Relaxed structures from a DFT study of interstitial Mn in AlAs (F-43m)

They can include metastable forms and reference structures, such as a clean host or a free molecule. Learned potentials proposed many of the starting structures, and made any amorphous part.

A periodic cell (Al27As27Mn, charge +5), relaxed in DD-RSH-CAM with forces of up to 0.12 eV/Å left:
55
Lattice="-8.5181 0 8.5181 0 8.5181 8.5181 -8.5181 8.5181 0" pbc="T T T"
Al -0.052 0.039 0.051
Al -2.754 2.791 0.058
Al -5.691 5.689 0.13
Al -0.073 2.781 2.746
Al -2.767 0.04 2.767
Al -5.662 2.841 2.846
Al -8.492 5.674 2.842
Al -2.854 5.677 2.858
Al -5.679 8.514 2.861
As -4.253 4.227 4.26
As -7.084 7.061 4.258
As -9.924 9.925 4.28
Al -11.198 5.685 5.637
Al -5.667 0.077 5.666
Al -8.482 2.838 5.659
Al -2.85 2.843 5.683
Al -5.664 5.677 5.672
Al -0.15 5.686 5.698
Al -8.482 8.517 5.66
Al -2.844 8.517 5.684
Al -5.669 11.252 5.669
As -7.078 4.224 7.077
As -9.899 7.097 7.101
As -4.247 7.064 7.086
As -12.751 9.912 7.1
As -7.102 9.912 7.111
As -9.948 12.73 7.121
Al -5.666 2.836 8.488
Al -8.477 5.675 8.475
Al -2.842 5.675 8.504
Al -11.346 8.517 8.511
Al -5.648 8.517 8.486
Al -8.52 11.351 8.53
As -9.927 4.294 9.925
As -7.106 7.104 9.892
As -15.577 9.919 9.932
As -9.927 9.888 9.926
As -4.264 9.922 9.928
As -12.747 12.724 9.908
As -9.924 15.566 9.931
As -12.751 7.102 9.96
As -7.105 12.728 9.951
Al -5.646 5.689 11.193
Al -8.505 8.52 11.341
Al -11.33 11.345 11.331
As -7.099 9.914 12.749
As -9.904 12.723 12.741
As -9.956 7.104 12.75
As -12.748 9.911 12.756
As -15.617 12.788 12.767
As -12.76 15.576 12.768
Mn -14.194 14.102 14.184
As -9.925 9.925 15.585
As -12.733 12.788 15.635
As -15.602 15.583 15.611

A periodic cell (Al27As27Mn, charge -2, net moment 1 μB), relaxed in DD-RSH-CAM with forces of up to 0.15 eV/Å left:
55
Lattice="-8.5181 0 8.5181 0 8.5181 8.5181 -8.5181 8.5181 0" pbc="T T T"
Al -5.662 5.644 0.059
Al -0.017 2.795 2.784
Al -2.841 5.668 2.831
Al -11.242 8.548 2.758
Al -5.679 8.509 2.834
As -4.252 4.247 4.248
As -7.098 7.088 4.248
As -9.898 9.945 4.248
Al -5.645 0.031 5.674
Al -8.483 2.826 5.663
Al -5.666 5.67 5.668
Al -0.101 5.651 5.695
Al -8.518 8.494 5.672
Al -2.841 8.507 5.673
Al -11.329 11.349 5.66
Al -5.71 11.279 5.679
As -7.084 4.258 7.087
As -9.935 7.085 7.091
As -4.248 7.087 7.101
As -12.753 9.946 7.086
As -7.106 9.897 7.119
As -9.953 12.751 7.13
Al -11.292 2.793 8.531
Al -5.667 2.826 8.494
Al -8.488 5.682 8.508
Al -11.354 8.5 8.501
Al -5.665 8.488 8.537
Al -0.005 8.507 8.508
Al -8.52 11.327 8.529
Al -11.369 14.168 8.531
As -9.92 4.279 9.921
As -12.769 7.108 9.936
As -15.602 9.924 9.906
As -9.939 9.909 9.948
As -4.229 9.933 9.917
As -12.773 12.752 9.932
As -7.104 12.753 9.939
As -9.905 15.582 9.907
As -7.069 7.074 9.959
Al -5.657 11.338 11.334
Al -8.491 8.494 11.361
Al -11.357 11.35 11.362
Al -14.14 14.172 11.354
Al -8.515 14.166 11.36
As -12.67 15.744 12.681
As -9.951 7.107 12.764
As -12.78 9.929 12.771
As -7.076 9.931 12.766
As -15.755 12.727 12.799
As -9.924 12.757 12.771
Mn -14.087 14.169 14.056
Al -11.315 14.199 14.148
As -9.91 9.927 15.581
As -15.616 15.616 15.618
As -12.772 12.72 15.693

A periodic cell (Al27As27Mn, charge -2, net moment 3 μB), relaxed in DD-RSH-CAM:
55
Lattice="-8.5181 0 8.5181 0 8.5181 8.5181 -8.5181 8.5181 0" pbc="T T T"
Al -5.688 5.679 0.04
Al -0.082 0.044 0.079
Al -2.755 2.749 0.059
Al -2.728 0.049 2.739
Al -0.063 2.742 2.755
Al -5.671 8.5 2.83
As -4.241 4.244 4.249
As -7.088 7.082 4.25
As -9.93 9.934 4.271
Al -11.293 5.674 5.659
Al -5.665 5.654 5.672
Al -0.026 5.668 5.681
Al -8.505 8.504 5.668
Al -2.829 8.5 5.669
Al -11.352 11.338 5.686
Al -5.668 11.29 5.663
As -7.091 4.247 7.095
As -9.918 7.101 7.09
As -4.244 7.083 7.093
As -12.766 9.917 7.092
As -7.088 9.922 7.091
As -9.923 12.756 7.094
Al -8.503 5.677 8.51
Al -11.347 8.5 8.511
Al -5.663 8.504 8.51
Al -14.172 11.34 8.503
Al -8.505 11.341 8.514
Al -11.341 14.162 8.508
As -9.928 4.281 9.927
As -12.769 7.095 9.937
As -7.083 7.1 9.921
As -15.587 9.928 9.919
As -9.919 9.922 9.932
As -4.268 9.935 9.936
As -12.76 12.757 9.926
As -7.09 12.758 9.935
As -9.925 15.576 9.927
Al -5.655 5.67 11.307
Al -11.343 11.341 11.348
Al -8.506 14.167 11.348
Al -11.346 5.673 11.353
Al -8.5 8.495 11.358
Al -5.679 11.337 11.362
As -15.663 12.72 12.693
As -12.697 15.682 12.698
As -9.932 7.092 12.772
As -12.764 9.918 12.761
As -7.088 9.919 12.774
As -9.925 12.76 12.761
Al -8.501 11.343 14.176
Mn -14.184 14.193 14.178
Al -14.183 17.016 14.189
As -9.923 9.932 15.58
As -12.712 12.728 15.66
As -15.674 15.68 15.67

A periodic cell (Al27As27Mn, charge +4, net moment 1 μB), relaxed in DD-RSH-CAM:
55
Lattice="-8.5181 0 8.5181 0 8.5181 8.5181 -8.5181 8.5181 0" pbc="T T T"
Al -0.055 0.045 0.033
Al -2.779 2.788 0.044
Al -5.657 5.669 0.111
Al -2.781 0.046 2.76
Al -5.661 2.838 2.839
Al -0.057 2.771 2.761
Al -8.487 5.667 2.848
Al -2.837 5.661 2.851
Al -5.665 8.493 2.852
As -4.253 4.241 4.254
As -7.077 7.071 4.254
As -9.918 9.909 4.274
Al -0.107 5.665 5.647
Al -5.667 0.108 5.661
Al -8.502 2.838 5.678
Al -2.834 2.839 5.65
Al -11.228 5.67 5.674
Al -5.665 5.662 5.675
Al -8.481 8.492 5.669
Al -2.842 8.499 5.677
Al -5.663 11.245 5.67
As -7.085 4.239 7.083
As -9.901 7.098 7.106
As -4.253 7.078 7.083
As -12.735 9.939 7.123
As -7.095 9.905 7.101
As -9.933 12.74 7.12
Al -5.684 2.839 8.499
Al -8.489 5.663 8.501
Al -2.847 5.675 8.486
Al -11.325 8.509 8.526
Al -5.66 8.498 8.494
Al -8.497 11.338 8.516
As -9.928 4.273 9.926
As -7.107 7.109 9.909
As -15.585 9.911 9.939
As -9.924 9.928 9.924
As -4.27 9.926 9.922
As -12.739 12.74 9.923
As -7.1 12.743 9.943
As -9.921 15.569 9.938
As -12.74 7.1 9.951
Al -5.682 5.668 11.224
Al -8.517 8.52 11.338
Al -11.336 11.337 11.351
As -9.944 7.109 12.748
As -7.107 9.939 12.749
As -15.641 12.715 12.732
As -12.723 15.624 12.74
As -12.749 9.905 12.754
As -9.911 12.742 12.752
Mn -14.199 14.2 14.178
As -9.936 9.927 15.588
As -12.74 12.735 15.631
As -15.636 15.622 15.657

A periodic cell (Al27As27Mn, charge +3, net moment 4 μB), relaxed in DD-RSH-CAM:
55
Lattice="-8.5181 0 8.5181 0 8.5181 8.5181 -8.5181 8.5181 0" pbc="T T T"
Al -0.012 2.808 2.813
Al -2.856 5.664 2.836
Al -5.709 8.498 2.812
As -4.272 4.235 4.249
As -7.106 7.069 4.248
As -9.953 9.926 4.252
Al -8.527 8.507 5.626
Al -2.852 2.838 5.667
Al -5.687 5.665 5.663
Al -0.016 5.682 5.693
Al -2.83 8.496 5.689
Al -11.246 5.799 5.793
Al -5.814 11.221 5.796
As -7.105 4.237 7.085
As -4.27 7.067 7.084
As -12.787 9.926 7.083
As -9.952 12.756 7.085
As -9.873 7.153 7.167
As -7.174 9.845 7.157
Al -5.708 2.808 8.506
Al -8.528 5.622 8.51
Al -2.828 5.682 8.502
Al -11.415 8.507 8.511
Al -5.642 8.507 8.508
Al -0.01 8.502 8.51
Al -2.829 11.326 8.514
Al -8.53 11.378 8.509
Al -5.713 14.202 8.516
As -9.952 4.238 9.936
As -12.79 7.069 9.934
As -7.184 7.154 9.852
As -9.882 9.844 9.862
As -15.632 9.909 9.924
As -4.271 9.926 9.935
As -12.786 12.757 9.944
As -7.109 12.758 9.931
As -9.946 15.601 9.924
Al -5.81 5.798 11.227
Al -11.243 11.22 11.223
Al -2.828 8.516 11.328
Al -5.691 11.356 11.349
Al -8.525 14.202 11.325
Al -8.531 8.506 11.394
As -9.953 7.067 12.769
As -12.787 9.929 12.769
As -7.105 9.925 12.767
Mn -12.783 12.746 12.772
As -15.611 12.757 12.77
As -9.964 12.757 12.768
As -12.787 15.593 12.769
Al -5.711 8.516 14.21
Al -8.526 11.326 14.208
As -9.944 9.908 15.614
As -12.788 12.757 15.594
As -15.632 15.601 15.611

A periodic cell (Al27As27Mn, charge +5, net moment 4 μB), relaxed in DD-RSH-CAM:
55
Lattice="-8.5181 0 8.5181 0 8.5181 8.5181 -8.5181 8.5181 0" pbc="T T T"
Al -0.065 0.039 0.031
Al -2.782 2.776 0.039
Al -5.675 5.659 0.097
Al -2.784 0.039 2.752
Al -0.063 2.765 2.753
Al -2.851 5.663 2.836
Al -5.68 8.494 2.836
As -4.261 4.223 4.245
As -7.091 7.051 4.24
As -9.931 9.9 4.26
Al -2.846 2.83 5.647
Al -0.12 5.656 5.648
Al -5.681 0.102 5.652
Al -11.241 5.659 5.66
Al -5.675 5.665 5.662
Al -8.498 8.493 5.654
Al -2.853 8.501 5.667
Al -5.675 11.235 5.66
As -7.092 4.224 7.074
As -9.914 7.081 7.09
As -4.26 7.058 7.077
As -12.75 9.919 7.106
As -7.11 9.884 7.092
As -9.948 12.721 7.105
Al -5.688 2.831 8.487
Al -8.501 5.663 8.486
Al -2.852 5.664 8.482
Al -11.341 8.504 8.511
Al -5.669 8.5 8.485
Al -8.515 11.333 8.506
As -9.936 4.258 9.918
As -12.76 7.082 9.936
As -7.112 7.089 9.897
As -15.595 9.901 9.923
As -9.934 9.899 9.917
As -4.277 9.911 9.915
As -12.753 12.722 9.909
As -7.116 12.723 9.932
As -9.935 15.558 9.921
Al -5.685 5.659 11.216
Al -8.524 8.51 11.331
Al -11.347 11.334 11.336
Al -5.672 11.354 11.345
Al -8.505 14.182 11.349
As -9.959 7.089 12.744
As -12.76 9.885 12.74
As -7.119 9.927 12.737
As -15.653 12.696 12.721
As -9.921 12.724 12.735
As -12.727 15.619 12.717
Al -8.512 11.354 14.184
Mn -14.204 14.194 14.17
As -9.942 9.912 15.579
As -12.739 12.702 15.631
As -15.658 15.617 15.648

A periodic cell (Al27As27Mn, charge +4, net moment 5 μB), relaxed in DD-RSH-CAM:
55
Lattice="-8.5181 0 8.5181 0 8.5181 8.5181 -8.5181 8.5181 0" pbc="T T T"
Al -0.008 2.817 2.815
Al -2.855 5.67 2.838
Al -5.704 8.504 2.816
As -4.272 4.221 4.249
As -7.105 7.061 4.244
As -9.949 9.919 4.249
Al -8.524 8.511 5.626
Al -2.851 2.839 5.67
Al -5.687 5.671 5.661
Al -0.016 5.684 5.697
Al -2.835 8.503 5.685
Al -11.244 5.804 5.793
Al -5.812 11.227 5.798
As -7.106 4.231 7.084
As -4.269 7.059 7.082
As -12.791 9.919 7.087
As -9.952 12.746 7.086
As -9.873 7.153 7.168
As -7.174 9.84 7.156
Al -5.709 2.818 8.509
Al -8.529 5.633 8.509
Al -2.827 5.685 8.501
Al -11.416 8.512 8.515
Al -5.641 8.512 8.504
Al -0.01 8.51 8.51
Al -2.828 11.335 8.511
Al -8.53 11.378 8.51
Al -5.713 14.202 8.518
As -9.95 4.231 9.935
As -12.79 7.059 9.936
As -7.186 7.155 9.85
As -9.884 9.839 9.864
As -15.631 9.902 9.925
As -4.268 9.918 9.931
As -7.108 12.747 9.931
As -12.789 12.757 9.943
As -9.946 15.594 9.922
Al -5.814 5.806 11.226
Al -11.245 11.228 11.221
Al -2.827 8.523 11.328
Al -5.692 11.357 11.347
Al -8.524 14.203 11.323
Al -8.535 8.511 11.395
As -9.953 7.059 12.773
As -12.787 9.929 12.769
As -7.109 9.918 12.77
As -15.611 12.755 12.771
Mn -12.786 12.762 12.771
As -9.965 12.755 12.766
As -12.787 15.589 12.769
Al -5.712 8.522 14.211
Al -8.53 11.336 14.206
As -9.944 9.9 15.611
As -12.785 12.755 15.594
As -15.63 15.593 15.614

A periodic cell (Al27As27Mn, net moment 5 μB), relaxed in DD-RSH-CAM:
55
Lattice="-8.5181 0 8.5181 0 8.5181 8.5181 -8.5181 8.5181 0" pbc="T T T"
Al -5.701 5.694 0.015
Al -8.518 8.535 0.021
Al -2.848 0.007 2.845
Al -8.528 5.693 2.84
Al -5.685 2.85 2.856
Al -0.018 2.848 2.864
Al -2.852 5.691 2.858
Al -5.689 8.526 2.851
As -4.268 4.274 4.274
As -7.109 7.11 4.272
As -9.956 9.946 4.266
Al -5.693 0.006 5.695
Al -8.533 2.843 5.69
Al -2.852 2.844 5.691
Al -5.684 5.691 5.69
Al -0.026 5.686 5.71
Al -8.532 8.529 5.661
Al -2.855 8.534 5.689
Al -11.264 5.776 5.799
Al -5.82 11.249 5.807
As -7.11 4.269 7.105
As -4.266 7.115 7.104
As -12.792 9.944 7.108
As -9.954 12.79 7.105
As -9.887 7.161 7.17
As -7.179 9.873 7.195
Al -5.678 2.848 8.525
Al -8.519 5.648 8.542
Al -2.833 5.689 8.514
Al -11.396 8.528 8.529
Al -5.649 8.51 8.545
Al -8.531 11.393 8.528
Al -2.854 11.36 8.525
As -7.141 7.139 9.923
As -9.865 9.876 9.885
As -12.753 12.798 9.912
As -9.944 15.636 9.94
As -9.956 4.268 9.95
As -12.786 7.111 9.951
As -15.619 9.968 9.96
As -4.269 9.954 9.951
As -7.106 12.794 9.956
Al -11.261 11.251 11.236
Al -5.765 5.741 11.291
Al -8.517 8.51 11.413
As -9.956 7.113 12.797
As -12.791 9.989 12.785
As -7.106 9.954 12.793
As -15.665 12.792 12.826
Mn -12.824 12.794 12.761
As -9.968 12.786 12.776
As -12.773 15.647 12.802
As -9.95 9.949 15.628
As -12.8 12.789 15.611
As -15.637 15.635 15.632

A periodic cell (Al27As27Mn, charge +1, net moment 4 μB), relaxed in HSE06:
55
Lattice="-8.5181 0 8.5181 0 8.5181 8.5181 -8.5181 8.5181 0" pbc="T T T"
Al -2.832 0.039 2.825
Al -5.658 2.867 2.823
Al -8.5 5.699 2.829
As -7.081 7.114 4.249
As -4.234 4.261 4.265
As -9.916 9.954 4.252
Al -11.359 5.699 5.668
Al -5.661 5.689 5.66
Al -8.503 8.537 5.664
Al -11.302 11.355 5.657
As -9.885 12.917 7.049
As -7.118 4.304 7.066
As -9.934 7.128 7.069
As -4.273 7.138 7.077
As -12.874 9.93 7.064
As -7.096 9.969 7.074
Mn -11.363 11.383 8.428
Al -5.799 2.841 8.497
Al -11.353 2.859 8.498
Al -14.188 5.69 8.497
Al -8.536 5.7 8.498
Al -2.798 5.805 8.487
Al -11.363 8.49 8.486
Al -5.673 8.562 8.502
Al -8.482 11.392 8.482
As -9.937 4.279 9.917
As -12.778 7.111 9.924
As -7.101 7.128 9.895
As -15.64 9.937 9.943
As -4.25 9.968 9.923
As -12.79 12.813 9.908
As -7.089 12.802 9.925
As -9.924 9.947 9.959
As -9.914 15.658 9.953
Al -8.527 2.86 11.337
Al -11.36 5.678 11.337
Al -5.688 5.734 11.334
Al -14.192 8.529 11.342
Al -8.482 8.505 11.37
Al -11.361 11.387 11.42
As -9.955 7.128 12.745
As -15.589 12.794 12.725
As -12.759 15.635 12.746
As -12.787 9.952 12.77
As -7.104 9.982 12.752
As -9.927 12.819 12.771
Al -8.461 5.745 14.103
Al -5.722 8.494 14.119
Al -11.356 8.544 14.186
Al -14.19 11.386 14.18
Al -8.529 11.378 14.186
As -9.936 9.958 15.599
As -12.771 12.799 15.597
As -15.611 15.636 15.599
Al -8.523 8.534 17.013

A periodic cell (Al27As27Mn, charge +2, net moment 5 μB), relaxed in HSE06:
55
Lattice="-8.5181 0 8.5181 0 8.5181 8.5181 -8.5181 8.5181 0" pbc="T T T"
Al -0.03 2.832 2.802
Al -5.705 8.503 2.821
As -4.298 4.274 4.215
As -7.122 7.097 4.237
As -9.943 9.915 4.219
Al -2.866 2.831 5.541
Al -5.709 5.674 5.646
Al -8.536 8.507 5.652
Al -5.689 11.35 5.661
As -4.3 7.108 7.05
As -12.831 9.897 7.042
As -9.937 12.794 7.05
As -7.139 4.271 7.055
As -9.945 7.078 7.059
As -7.105 9.918 7.059
Al -5.81 2.831 8.488
Al -8.555 5.656 8.497
Al -2.86 5.788 8.492
Al -11.377 8.405 8.493
Al -5.687 8.521 8.495
Mn -11.376 11.346 8.492
Al -8.431 11.349 8.498
Al -2.861 11.346 8.489
As -9.962 4.244 9.906
As -12.812 7.082 9.926
As -7.119 7.089 9.885
As -15.649 9.914 9.925
As -4.276 9.935 9.906
As -12.82 12.793 9.936
As -7.101 12.788 9.93
As -9.937 15.626 9.934
As -9.924 9.894 9.95
Al -11.372 5.656 11.313
Al -2.866 8.521 11.319
Al -5.684 11.343 11.318
Al -8.53 14.192 11.341
Al -5.751 5.723 11.379
Al -8.477 8.446 11.389
Al -11.372 11.349 11.442
As -9.982 7.089 12.747
As -7.119 9.954 12.747
As -15.635 12.753 12.749
As -12.776 15.605 12.75
As -12.809 9.915 12.763
As -9.94 12.788 12.77
Al -8.489 5.722 14.116
Al -5.756 8.452 14.107
Al -11.371 8.52 14.182
Al -8.55 11.341 14.183
Al -11.383 14.174 14.185
As -9.96 9.934 15.593
As -12.797 12.764 15.591
As -15.633 15.606 15.607
Al -8.548 8.518 17.003
Al -14.202 14.175 17.005

A periodic cell (Al27As27Mn, charge +1, net moment 4 μB), relaxed in DD-RSH-CAM:
55
Lattice="-8.5181 0 8.5181 0 8.5181 8.5181 -8.5181 8.5181 0" pbc="T T T"
Al -2.83 0.039 2.819
Al -5.65 2.866 2.822
Al -8.494 5.698 2.831
As -9.893 9.95 4.226
As -4.23 4.257 4.267
As -7.075 7.112 4.25
Al -11.28 11.337 5.622
Al -11.362 5.697 5.67
Al -5.655 5.686 5.661
Al -8.504 8.537 5.668
As -12.875 9.931 7.046
As -7.124 4.317 7.058
As -9.936 7.129 7.064
As -4.283 7.145 7.076
As -7.09 9.973 7.061
As -9.886 12.921 7.055
Mn -11.364 11.39 8.448
Al -5.825 2.843 8.485
Al -11.353 2.86 8.496
Al -14.186 5.688 8.499
Al -8.541 5.704 8.496
Al -2.805 5.832 8.484
Al -11.356 8.476 8.486
Al -5.678 8.568 8.498
Al -8.458 11.377 8.484
As -9.941 4.284 9.913
As -12.779 7.109 9.926
As -7.101 7.132 9.893
As -15.636 9.93 9.935
As -4.25 9.967 9.919
As -12.81 12.825 9.931
As -7.083 12.8 9.927
As -9.92 9.947 9.978
As -9.912 15.655 9.958
Al -8.518 2.863 11.316
Al -11.364 5.673 11.336
Al -14.19 8.523 11.344
Al -5.71 5.741 11.356
Al -8.479 8.496 11.381
Al -11.359 11.39 11.451
As -9.963 7.126 12.743
As -7.104 9.986 12.748
As -15.598 12.789 12.73
As -12.759 15.643 12.749
As -12.789 9.949 12.775
As -9.919 12.827 12.779
Al -8.467 5.749 14.099
Al -5.739 8.487 14.117
Al -11.354 8.542 14.191
Al -14.183 11.389 14.178
Al -8.53 11.374 14.19
As -9.937 9.958 15.602
As -12.772 12.801 15.599
As -15.613 15.627 15.599
Al -8.526 8.528 17.007
